First-principles data

Neutral V_Ga in tetragonal GaMnGe [I4/mmm] (30-atom supercell, elemental reference states) was studied in r2SCAN, where its E_f equals 1.14 eV.
Mn_Ni (next to 12 Ni) in cubic SnNi7 [Fm-3m] (substitution level 1/28) was studied in LDA, where its density of states N(E) averaged over approximately EF ± 0.4 eV equals 1.460 states/eV per atom, its spin polarisation in the vicinity of the Fermi level equals -14.51 % and its largest atomic spin magnetic moment equals 2.813 μB.
Within r2SCAN, Bi_Se in orthorhombic AgYBaSSe2 [Cmcm] (substitution level 1/12) is found to have a lattice constant a of 4.259 Å, a lattice parameter b of 14.11 Å, a c-axis length of 10.56 Å, an average bond length at the dopant site (3 nearest neighbors) of 3.046 Å and a relative variation of the volume per atom of 1.290 %.
The (100) surface of V5Sn [Cmmm] (8.7 Å film) was studied in LDA (remark: doubtful: it includes the strain energy of another functional's geometry), where its surface energy per unit area equals 2.42 J m⁻².
Within r2SCAN, the (010) surface of Sc5SeS5 [P-1] (10.9 Å film) is found to have a density of states N(E) averaged over approximately EF ± 0.2 eV of 0.378 states/eV per atom.
Within PBEsol, neutral V_La (next to 3 S and 3 Te) in rhombohedral La8GeTe4S3 [R-3m] (cell size N_atoms = 32) is found to have a density of states N(E) averaged over approximately EF ± 0.4 eV of 0.448 states/eV per atom.
Within BLYP, the (110) surface plane of tetragonal Al3CuRu [I4mm] (4.4 Å slab) (remark: doubtful: it includes the strain energy of another functional's geometry) is found to have a surface energy per unit area of 0.67 J m⁻².
Within r2SCAN, rhombohedral Ag2PdBa [R-3m] is found to have a ΔHf of -0.27 eV atom⁻¹.
BiSb3Se4Te2 [Cm] was studied in rVV10, where its min. optical phonon freq. at Γ (imag. as negative) equals 32.99 1/cm.
Within HSE06, the (110) surface plane of CsCl-type TlLi (21.7 Å slab) (remark: doubtful) is found to have a density of states N(E) averaged over approximately EF ± 0.2 eV of 0.282 states/eV per atom.
Within r2SCAN, cubic ReO3 is found to have a calculated E_gap of 0.00 eV. Experimentally, it has a band gap of 0 eV (a metal, no gap).
Within PET-MAD-S 1.6 (machine-learned potential), the (100) surface of TiPtAuCu [I-4m2] (11.7 Å film) is found to have a surface energy per unit area of 1.88 J m⁻².
Within LDA, ScAg2Zn [P4mm] (remark: doubtful: it includes the strain energy of another functional's geometry) is found to have a ΔHf of -0.19 eV atom⁻¹.
Within r2SCAN+D3(BJ), neutral V_H (site 1 of 2) in monoclinic LiH3O2 [C2/m] (cell size N_atoms = 48) is found to have a net spin magnetisation per cell of 1 μB.
The (010) surface plane of orthorhombic Zn2MgS2Te [Imm2] (10.2 Å slab) was studied in HSE12, where its ionization energy equals 5.74 eV.
The (010) surface plane of orthorhombic Sn2ZnNiPt2La3 [Amm2] (6.5 Å slab) was studied in r2SCAN, where its density of states N(E) averaged over approximately EF ± 0.2 eV equals 0.624 states/eV per atom.
Within MGGAC, Ir_Pt (site 1 of 3) in tetragonal PtS [P4_2/m] (substitution level 1/16) is found to have a calculated largest gap near EF of 0.391 eV and a calculated energy of the lowest unoccupied state relative to the highest occupied state of 0.391 eV. When undoped PtS (tetragonal, B17, P42/mmc) is measured, the optical gap is 0.8 eV (polycrystal).
Sr2GeO4 [I4/mmm] was studied in HSE06, where its average volume per atom equals 13.0 Å³ per atom.
Ga_In (6-fold site) in rhombohedral In4MnCaSe8 [R3m] (substitution level 1/8) was studied in HSE03 (remark: doubtful: the k-mesh, or the interpolation on it, may be too coarse), where its net spin magnetisation per cell equals 9.926 μB.
Within r2SCAN, tetragonal BPSe4 [I-4] is found to have a calculated largest gap near EF of 1.502 eV and a calculated energy of the lowest unoccupied state relative to the highest occupied state of 1.502 eV.
Within MACE-MPA-0 (machine-learned potential), tetragonal Sn3AsTe2 [I4/mmm] is found to have a min. optical phonon freq. at Γ (imag. as negative) of -41.03 1/cm.
The (010) surface plane of monoclinic AlGa3BAs5 [Cm] (7.7 Å slab) was studied in HSE06, where its electron affinity equals 4.02 eV.
The (10-10) surface plane of hexagonal PdPt2La3Mg3 [P-62m] (13.2 Å slab) was studied in HSEsol, where its density of states N(E) averaged over approximately EF ± 0.2 eV equals 0.647 states/eV per atom.
Within MACE-MPA-0 (machine-learned potential), Bi_Te (3-fold site) in monoclinic FeRuTe4 [P2/m] (substitution level 1/16) is found to have a substitution energy E_sub of 0.60 eV.
Within HSE06, the (001) surface of Mg2NF [I41/amd] (10.0 Å film) is found to have an absorptance of the freestanding film at 589 nm of 0.000 % and an absorptance of the freestanding film at 193 nm of 6.243 %.
Within r2SCAN, the (001) surface of CoCu2 [I4/mmm] (5.5 Å film) is found to have a magnetization M of 0.59 μB/atom.
tetragonal Ta2NaKO6 [P4/mmm] was studied in HSE06, where its average volume per atom equals 12.5 Å³ per atom.
Within r2SCAN, B_Ga (5-fold site) in orthorhombic Ga2GeO5 [Pnnm] (substitution level 1/8) is found to have a lattice constant a of 8.104 Å, a lattice parameter b of 8.571 Å, a c-axis length of 5.684 Å and a relative variation of the volume per atom of 0.176 %.
Within rVV10, monoclinic BiInS [C2/m] is found to have a calculated E_gap of 0.22 eV.
Within PBEsol, the (11-20) surface plane of rhombohedral AgK2Cs3Sb2 [R-3m] (9.3 Å slab) is found to have an electron affinity of 2.34 eV.
rhombohedral Mo2W2Nb3 [R-3m] was studied in r2SCAN, where its density of states N(E) averaged over approximately EF ± 0.2 eV equals 0.520 states/eV per atom.
Cu substituting for Zn (site 5 of 5) in MgZn7SSe7 [Cm] (14.3% Cu) was studied in rMS-RPBEl (remark: doubtful), where its net spin magnetisation per cell equals 0.438 μB and its largest atomic spin magnetic moment equals 0.155 μB.